DFT results

Formula & Symmetry & Case & Functional & Remark & Result & measured \\
\hline
KTiOTe & Pmm2, no. 25 & constrained to the KTiOSe lattice & LAK & - & near-Fermi-level density of states (DOS, window half-width ≈ 0.2 eV) 0.111 states/eV per atom; spin polarization near the Fermi level 43.97 %; highest spin magnetic moment among all atomic sites 0.910 Bohr magnetons & - \\
2H-GaAs & - & strained +6.75% in shear between [11-20] and [1-100] & r2SCAN meta-GGA & - & energy difference ΔE with respect to the unstrained lattice 15.33 meV/atom; τ_shear 3.284 GPa & - \\
L12 PtNi3 & Pm-3m, no. 221 & under 4 GPa & GGA-PBE & - & total magnetic moment per atom 0.6 Bohr magnetons per atom & PtNi3 (Cu3Au type (L1_2), ordered, Pm-3m) at ambient pressure: saturation moment per atom = 0.38 μB (annealed, ordered; extrapolated to 0 K) \\
Al3AsSb2 & Imm2, no. 44 & - & GGA-PBE & without LO-TO splitting & highest Γ-point phonon frequency 335 1/cm & - \\
Ba2Bi2O5 & P21/c & +2.4% biaxial strain in the (001) plane & HSE06@PBE & - & theoretical band gap Eg 2.9 eV & - \\
Li2TaNbO6 & P4/m, no. 83 & - & GGA-PBE & - & formation energy from the elements -2.6 eV/atom & - \\
Sr2HfZrO6 & P4/mmm, no. 123 & under 5 GPa & r2SCAN meta-GGA & - & theoretical band gap Eg 4.1 eV & - \\
BaSrO2 & P4/mmm, no. 123 & - & GGA-PBE & - & average volume per atom 20 A^3/atom & - \\
SnSSe & P2/m, no. 10 & +3% uniaxial strain parallel to [001] & SevenNet-l3i5+D3(BJ) (machine-learned potential) & - & energy difference ΔE with respect to the unstrained lattice 5.040 meV/atom; uniaxial stress (+ tensile, − compressive) 2.173 GPa & - \\
In2AlP2Sb & Imm2, no. 44 & (100)-plane biaxial strain: -0.75% & GGA-PBEsol & - & unit-cell parameter a 4.213 Å; lattice parameter b 4.202 Å; c 17.74 Å; crystallographic density Dx 4.658 g/cm3; average distance from each atom to its closest neighbor 2.520 Å; minimum first-shell distance around In 2.547 Å & - \\
LiBiSCl2 & Cmcm, no. 63 & - & SevenNet-l3i5+D3(BJ) (machine-learned potential) & - & formation energy from the elements -1.2 eV/atom & - \\
LiNbO3 & C2/m, no. 12 & - & GGA-PBEsol & - & average volume per atom 12 A^3/atom & LiNbO3 (R3c): volume = 10.62 Å³/atom (293 K, diffraction) \\
α-SnSe & Pnma & +2.25% uniaxial strain along [010], other dimensions held & rev-vdW-DF2 & - & average electron effective mass 0.17 m₀ & - \\
LuGa2AlO6 & R3, no. 146 & - & revTPSS & - & average electron effective mass 0.29 m₀ & - \\
δ′-NbN & P63/mmc & - & GGA-PBE & - & crystallographic density Dx 8.124 g/cm3; average distance from each atom to its closest neighbor 2.240 Å; unit-cell parameter a 2.934 Å; c 5.860 Å; min. NN distance for Nb 2.240 Å & a = 2.968, c = 5.549 Å (δ', anti-NiAs type, 298 K); NbN (B1 (NaCl), Fm-3m): density = 8.43 g/cm³ \\
HfNbTi2O8 & Pm & +3.6% shear strain between [100] and [010] & revTPSS & - & total magnetic moment per atom 0.1 Bohr magnetons per atom & - \\
WO2 & - & 2D sheet & PET-OMAD-S (machine-learned potential) & without LO-TO splitting & highest Γ-point phonon frequency 702 1/cm & - \\
AlIn2Ga3N6 & Cm, no. 8 & - & HSE06@PBE & - & theoretical Eg^dir 2.056 eV & - \\
B2 CsCl & - & under 1 GPa & GGA-PBEsol & - & average volume per atom 32 A^3/atom & CsCl (Pm-3m) at ambient pressure: volume = 34.84 Å³/atom (diffraction) \\
MnCu2SiO5 & P4/nmm, no. 129 & - & PBE+U & - & total magnetic moment per atom 0.3 Bohr magnetons per atom & - \\
MgZn2O3 & P-3m1, no. 164 & (0001)-plane biaxial strain: +4.5% & GGA-PBE & - & average volume per atom 11 A^3/atom & - \\
ZrTiO4 & Cmmm, no. 65 & (100)-plane biaxial strain: -0.8% & GGA-PBE & - & largest O–ligand distance in the first coordination shell 2.111 Å; (100) out-of-plane strain 0.372 % & - \\
BaSrTi2O6 & P4/mmm, no. 123 & - & rSCAN & doubtful: it includes the strain energy of another functional's geometry & formation energy from the elements -3.5 eV/atom & - \\
SnPtS3Se & - & 2D sheet, +3% uniaxial strain along the shortest lattice vector & PBE0@PBE & - & theoretical Eg^dir 3.121 eV & - \\
TiTa2Nb2N5 & C2/m, no. 12 & - & SevenNet-l3i5 (machine-learned potential) & - & bulk elastic modulus 309 GPa & - \\
HfZr2TiN4 & P2/m & - & r2SCAN meta-GGA & - & theoretical band gap Eg 0.0 eV & - \\
Li4NCl & R-3m, no. 166 & (0001)-plane biaxial strain: -2% & WC & - & average electron effective mass 0.42 m₀ & - \\
B2 PdMn & Pm-3m & - & MS2 & not the ground state & total magnetic moment per atom 2.3 Bohr magnetons per atom & - \\
InGa3Sb4 & P-43m, no. 215 & - & GGA-PBE & - & average volume per atom 31 A^3/atom & - \\
Gd2O3 & P-4m2 & - & r2SCAN meta-GGA & - & single-crystal elastic constant C44 27.95 GPa; highest spin magnetic moment among all atomic sites 6.747 Bohr magnetons; Poisson's ratio from the Hill-averaged bulk and shear moduli 0.316; longitudinal sound speed in the polycrystalline material 4.851 km/s; transverse sound velocity vt of the polycrystalline aggregate 2.517 km/s; elastic-constant Debye temperature TD 330.7 K & Gd2O3 (C2/m): Debye temperature = 362 K (polycrystal, from elastic constants, sonic resonance); Gd2O3 (cubic, Ia-3): Poisson's ratio = 0.276 (293 K) \\
SrCaRu2O6 & Amm2, no. 38 & +0.8% uniaxial strain parallel to [001] & GGA-PBEsol & doubtful: the k-mesh, or the interpolation on it, may be too coarse & near-Fermi-level density of states (DOS, window half-width ≈ 0.2 eV) 0.688 states/eV per atom; spin polarization near the Fermi level 0.82 %; highest spin magnetic moment among all atomic sites 0.097 Bohr magnetons & - \\
Mg3ZnO4 & P4/mmm & - & PBE+D3(BJ) & - & average volume per atom 10 A^3/atom & - \\